{"compound": "ordered BaZr0.5Hf0.5O3", "space_group": "P4/mmm, no. 123", "method": "DFT (PBE)", "remark": "doubtful: it includes the strain energy of another functional's geometry", "enthalpy of formation [eV/atom]": -3.36}
{"compound": "Heusler Co2ZnGe", "method": "vdW-DF-cx", "remark": "doubtful: it includes the strain energy of another functional's geometry", "enthalpy of formation [eV/atom]": -0.21}
{"compound": "In2ZnSiO6", "space_group": "P-6m2, no. 187", "method": "DFT (PBEsol)", "enthalpy of formation [eV/atom]": -1.71}
{"compound": "In4Ag", "space_group": "I4/mmm, no. 139", "method": "DFT (r2SCAN)", "enthalpy of formation [eV/atom]": 0.01}
{"compound": "TaCrAlC", "space_group": "P63mc", "method": "MACE-MPA-0 (machine-learned potential)", "enthalpy of formation [eV/atom]": -0.37}
{"compound": "PbCa2Br6", "space_group": "P-3m1, no. 164", "method": "DFT (PBEsol)", "remark": "doubtful: it includes the strain energy of another functional's geometry", "enthalpy of formation [eV/atom]": -1.75}
{"compound": "Ir3Fe9B4", "space_group": "Pm, no. 6", "method": "DFT (PBE)", "enthalpy of formation [eV/atom]": -0.21}
{"compound": "ordered CdSe0.5Te0.5", "space_group": "P3m1, no. 156", "method": "MS2", "enthalpy of formation [eV/atom]": -0.47}
{"compound": "Mn4Sb2Sn2O13", "space_group": "P1, no. 1", "method": "PBE+U", "enthalpy of formation [eV/atom]": -1.93}
{"compound": "Al8Cu2Ni5Co", "space_group": "Cmmm, no. 65", "method": "SCAN", "remark": "doubtful: it includes the strain energy of another functional's geometry", "enthalpy of formation [eV/atom]": -0.66}
{"compound": "CuPtCo", "space_group": "I4mm, no. 107", "method": "PET-OMat-S (machine-learned potential)", "enthalpy of formation [eV/atom]": -0.01}
{"compound": "Ni3IrGe4", "space_group": "P2_1/m, no. 11", "method": "WC", "remark": "doubtful: it includes the strain energy of another functional's geometry", "enthalpy of formation [eV/atom]": -0.36}
{"compound": "ordered Hf0.5Ti0.5O2", "space_group": "I4_1/amd, no. 141", "method": "DFT (r2SCAN)", "enthalpy of formation [eV/atom]": -3.53, "measured": "HfTiO4 (orthorhombic alpha-PbO2 type, disordered, Pbcn): formation enthalpy = -2034 kJ/mol (powder, 298 K, oxide-melt solution calorimetry with tabulated oxide enthalpies)"}
{"compound": "AlGa2P2Sb", "space_group": "P3m1, no. 156", "method": "DFT (LDA)", "enthalpy of formation [eV/atom]": -0.32}
{"compound": "Ti2NbCN2", "space_group": "P3m1", "method": "DFT (PBE)", "remark": "doubtful: it includes the strain energy of another functional's geometry", "enthalpy of formation [eV/atom]": -1.30}
{"compound": "TaNbN2", "space_group": "Amm2", "method": "DFT (PBE)", "enthalpy of formation [eV/atom]": -1.11}
{"compound": "Nb5TaN6", "space_group": "P-6m2, no. 187", "method": "SevenNet-0 (machine-learned potential)", "enthalpy of formation [eV/atom]": -1.01}
{"compound": "ordered PbHf0.5Ti0.5O3", "space_group": "P4mm, no. 99", "method": "r2SCAN+rVV10", "enthalpy of formation [eV/atom]": -2.71}
{"compound": "sodium thioantimonate(III) (Na3SbS3)", "space_group": "R3c, no. 161", "method": "PET-OMat-S+D3(BJ) (machine-learned potential)", "enthalpy of formation [eV/atom]": -1.00}
{"compound": "GeSiO4", "space_group": "P-421m", "method": "DFT (LDA)", "enthalpy of formation [eV/atom]": -2.53}
{"compound": "ordered Al0.5In0.5", "space_group": "Fd-3m, no. 227", "method": "DFT (PBE)", "enthalpy of formation [eV/atom]": 0.19}
{"compound": "Cd3BeS3Se", "space_group": "R3m, no. 160", "method": "PET-OMAD-S (machine-learned potential)", "enthalpy of formation [eV/atom]": -0.61}
{"compound": "ReNbS2Se2", "space_group": "P-6m2, no. 187", "method": "DFT (PBEsol)", "remark": "doubtful: it includes the strain energy of another functional's geometry", "enthalpy of formation [eV/atom]": -0.65}
{"compound": "CdPbSe2", "space_group": "R-3m, no. 166", "method": "SevenNet-0 (machine-learned potential)", "enthalpy of formation [eV/atom]": -0.53}